DFT results

When Pb4H8N2S2 (C2/c) is calculated with r2SCAN+rVV10, the V/N is 16 A^3/atom.
When alpha-CF4 (C2/c) (+0.5% biaxial strain in the (001) plane) is calculated with rVV10, the V/N is 13 A^3/atom. In experiments on unstrained CF4 (C2/c), the volume is 13.32 Å³/atom (diffraction).